cubic CaF2, -0.5% biaxial strain in the (001) plane by DFT (PBE) (remark: doubtful) → harmonic average of the effective mass of holes over crystal directions 2.017 m_0
MgGeN2 in P3m1, +0.8% biaxial strain in the (0001) plane by GW (G0W0@PBEsol) → computed energy band gap 1.2 eV [experiment: MgGeN2 (Pna21): band gap 4.28 eV (film, optical transmittance)]
zinc-blende GaAs in F-43m, -0.5% uniaxial strain along [110] by r2SCAN meta-GGA → energy relative to the unstrained structure 0.231 meV atom⁻¹, σ (uniaxial, tension positive) -0.602 GPa
vacancy-ordered double perovskite Cs2TeI6 by DFT (PBEsol) → lowest zone-center optical phonon frequency (negative if imaginary) 12.62 cm^-1
LaAuGe in P63mc, +1.5% biaxial strain in the (0001) plane by r2SCAN meta-GGA → energy relative to the unstrained structure 5.192 meV atom⁻¹, mean in-plane normal stress in the tension-positive convention 2.417 GPa
PtGe in P63/mmc, on the lattice of PtSn by revPBE → electronic density of states near the Fermi level (within about 0.2 eV) 0.531 states/eV per atom, average electron speed at the Fermi level 6.809 10⁵ m/s
moissanite-6H (SiC), started as P63mc (form 2) by PET-OMat-S (machine-learned potential) → energy difference ΔE with respect to the zincblende phase 3.92 meV atom⁻¹
VMoCSi in P3m1 by r2SCAN meta-GGA → computed energy band gap 0.0 eV